DFT results

FeNiSe in P-3m1 | rSCAN | electronic DOS in a window of about ±0.2 eV centered on the Fermi energy 0.564 states/eV per atom | spin polarisation in the vicinity of the Fermi level 4.79 % | largest local spin magnetic moment μ_spin 2.939 μB
CuGe4 in P3121 | SevenNet-0 (machine-learned potential) | atomic volume 18.1 Å³ per atom
Pb4ZnS3Se2 in I4mm, on the lattice of Pb4CdS3Se2 | DFT-r2SCAN | harmonic mean of the directional hole effective masses 0.696 m₀
wurtz-stannite AgCd2GaS4, uniaxial [001] strain of -2.4% | PET-OMAD-S+D3(BJ) (machine-learned potential) | atomic volume 22.0 Å³ per atom [experiment: unstrained AgCd2GaS4 (Pmn21): volume = 23.30 Å³/atom (293 K, diffraction)]
GaBP2 in R3m | revTPSS | conduction-band effective mass 0.35 m₀
Ag5Au2 in I4/mmm, +2% biaxial strain in the (100) plane | DFT-PBEsol (remark: doubtful: the k-mesh, or the interpolation on it, may be too coarse) | electronic DOS in a window of about ±0.2 eV centered on the Fermi energy 0.250 states/eV per atom
YMn2SnSi in I4mm, -1% uniaxial strain along [110] | DFT-r2SCAN | electronic DOS in a window of about ±0.4 eV centered on the Fermi energy 0.490 states/eV per atom | largest local spin magnetic moment μ_spin 2.610 μB
CsRbMgI4 in Cmmm | B1WC (remark: doubtful: it includes the strain energy of another functional's geometry) | energy relative to the I4mm ordering -0.064 meV per atom
GeBi2Te4 in R-3m | vdW-DF-C09 | atomic volume 31.8 Å³ per atom [experiment: volume = 29.61 Å³/atom (diffraction)]
MgCd2Hg2Se5 in R3m | PET-OMat-S+D3(BJ) (machine-learned potential) | Voigt–Reuss–Hill shear modulus 13.85 GPa | Young's modulus (Voigt–Reuss–Hill average) 37.92 GPa | second-order elastic constant C11 72.10 GPa | second-order elastic constant C12 39.06 GPa | second-order elastic constant C13 34.06 GPa | second-order elastic constant C33 74.30 GPa
HfMo2TiO8 in P2/m | DFT (LDA) | net magnetization 0.32 μ_B/atom
NiTi in P31m, uniaxial [0001] strain of -1% | DFT-r2SCAN | net magnetization 0.19 μ_B/atom
Ga4As3Sb in P-43m | GFN1-xTB (tight binding) | compression modulus 57 GPa
γ-TeO2 in P212121, +2.25% shear strain between [010] and [100] | TM | harmonic mean of the directional hole effective masses 3.646 m₀
SrSnS3 in Pm-3m | MACE-MPA-0 (machine-learned potential) | atomic volume 25.2 Å³ per atom
Co3Pt2Ni3 in R-3m | DFT-HSE06 (remark: doubtful: the cell isn't fully relaxed) | atomic volume 13.1 Å³ per atom